DFT results

## Si$_{3}$Ge$_{2}$Sn (Imm2, No. 44), neutral Ge vacancy (next to 2 Ge and 2 Si), 30-atom cell, μ$_{i}$ = μ$_{i}$(pure element)
PBEsol results
formation energy E$_{f}$: 1.25 eV

## CdI2-type magnesium iodide
PBE+D3(BJ) results
average volume per atom: 33.5 Å³/atom
measured: volume 34.18 Å³/atom (150 K, diffraction)

## TaWS$_{3}$Se (P3m1, No. 156), neutral Se-on-Ta antisite defect, 24-atom host supercell
PBE+D3(BJ) results
remark: doubtful
DOS within ~0.4 eV of E$_{F}$: 0.204 states/eV per atom

## CoAu3Cu2Sn6 (P-3m1), (10-10) surface, 7.2 Å film
PBEsol results
surface energy per unit area: 0.88 J m⁻²

## Ga$_{3}$AsN$_{2}$ (Cmc2$_{1}$, No. 36), (110) surface, film 10.3 angstroms in thickness
HSE03 results
CBM depth below vacuum: 3.87 eV

## SnHf$_{2}$S$_{6}$ (C2/m, No. 12)
PET-OMAD-S+D3(BJ) (machine-learned potential) results
compression modulus: 46 GPa

## Hf3TiC2N2 (P4mm), (110) surface, 6.8 Å film
vdW-DF-C09 results
DOS within ~0.2 eV of E$_{F}$: 0.260 states/eV per atom

## ferruccite (sodium tetrafluoroborate), (001) surface, film 13.8 angstroms in thickness
PBE+D3(BJ) results
ionization energy: 9.20 eV

## MgCdS2 (R-3m), neutral Mg-on-Cd antisite, 28-atom cell, from the pure elements
vdW-DF-cx results
formation energy E$_{f}$: -1.95 eV

## ordered Sn$_{0.25}$Si$_{0.25}$Ge$_{0.5}$ (Fmm2, No. 42), (010) surface, H-terminated 4.9 Å slab
PBEsol results
surface formation energy with respect to the bulk and H$_{2}$ molecules: 0.455 J m⁻²

## LuCsS$_{2}$ (R$\bar{3}$m, No. 166), (11$\bar{2}$0) surface, film 5.9 angstroms in thickness
PBEsol results
CBM depth below vacuum: 2.14 eV

## rock-salt SnTe (Fm-3m), (001) surface, 9.4 Å film
rSCAN results
ionization energy: 4.15 eV

## ordered Nb$_{0.5}$Ta$_{0.5}$O$_{2}$ (Cm, No. 8), two-dimensional structure, 1 monolayer
LDA results
remark: doubtful: it includes the strain energy of another functional's geometry
ΔH$_{f}$: -2.58 eV/atom

## B2 MnNi (Pm$\bar{3}$m, No. 221), (110) surface, film 12.2 angstroms in thickness
PBEsol results
DOS within ~0.2 eV of E$_{F}$: 0.658 states/eV per atom
electron spin polarization in an energy window around E$_{F}$: -28.88 %
highest spin magnetic moment among all atomic sites: 3.570 μB

## ordered Ga$_{0.6}$Al$_{0.4}$As (Cm, No. 8), Zn replacing Ga (site 1 of 3), site fraction 1/9
SevenNet-l3i5 (machine-learned potential) results
energy of substitution: 0.27 eV

## NbTiGe$_{4}$ (F222, No. 22)
PET-MAD-S 1.6 (machine-learned potential) results
wavenumber of the lowest-lying optical phonon at the Brillouin zone centre (negative if imaginary): 97.79 cm⁻¹

## LiAgTa2Te6 (C2/m), (010) surface, 3.7 Å film
PBE results
remark: doubtful: it includes the strain energy of another functional's geometry
surface energy per unit area: 0.29 J m⁻²

## SnAg$_{3}$, (100)-oriented film, thickness t ≈ 7 Å
PBEsol results
electron work function: 4.46 eV

## AlPO4 (I-4), B substituting for Al, 1 in 5
PBEsol results
a-axis lattice constant: 4.875 Å
c: 7.234 Å
average distance from the impurity site to the 4 nearest atoms: 1.466 Å
volumetric strain based on volume per atom: -9.174 %

## ordered W$_{0.5}$Mo$_{0.5}$Te$_{2}$, two-dimensional structure
PBE results
DOS within ~0.4 eV of E$_{F}$: 0.249 states/eV per atom

## Hf$_{2}$Zr$_{2}$CN$_{3}$ (I4/mmm, No. 139)
PBEsol results
computed VBM–CBM gap: 0.00 eV

## ordered Nb$_{0.5}$Ta$_{0.5}$Mo (Fm$\bar{3}$m, No. 225)
PET-OMAD-S (machine-learned potential) results
average volume per atom: 16.3 Å³/atom

## Mg3LiAu2 (P-3m1)
WC results
DOS within ~0.4 eV of E$_{F}$: 0.285 states/eV per atom

## Zn4SSeTe2 (Amm2)
PBE results
computed widest band gap in the vicinity of the Fermi level: 0.822 eV
computed occupied-unoccupied gap: 0.822 eV

## TlSe-type thallium indium diselenide
PBE results
average volume per atom: 30.1 Å³/atom
measured: volume 27.77 Å³/atom (diffraction)

## MoSSe, two-dimensional structure
LDA results
ionization energy: 5.88 eV

## cubic cesium zirconium iodide, (111) surface, film 6.7 angstroms in thickness
HSE06@PBE results
computed min. direct gap: 3.295 eV

## silicon carbide (SiC) (Cm, No. 8)
PBE results
average volume per atom: 10.6 Å³/atom
measured: SiC (24-layer polytype, R3m): volume 10.37 Å³/atom (diffraction)

## 2H-WSSe, two-dimensional structure, 3L
PBE results
computed min. direct gap: 0.417 eV
measured: WSSe (alloy, P63/mmc): optical gap 1.77 eV (1 layer, micro-photoluminescence peak)

## ReW$_{6}$ (C2/m, No. 12), vanadium replacing W (next to 2 Re and 6 W), with 8.33% vanadium
r2SCAN results
a-axis lattice constant: 18.06 Å
unit-cell parameter b: 4.443 Å
c: 2.729 Å
average distance from the impurity site to the 8 nearest atoms: 2.706 Å
volumetric strain based on volume per atom: -1.181 %

## SnAl$_{3}$ (I4/mmm, No. 139), (100) surface, film 8.5 angstroms in thickness
revPBE+SOC results
DOS within ~0.2 eV of E$_{F}$: 0.505 states/eV per atom

## magnesium oxide (MgO), (001)-oriented film, ≈10 Å thick, Mg → Ni substitution at the outermost Mg sites
optB86b-vdW results
electron work function: 4.75 eV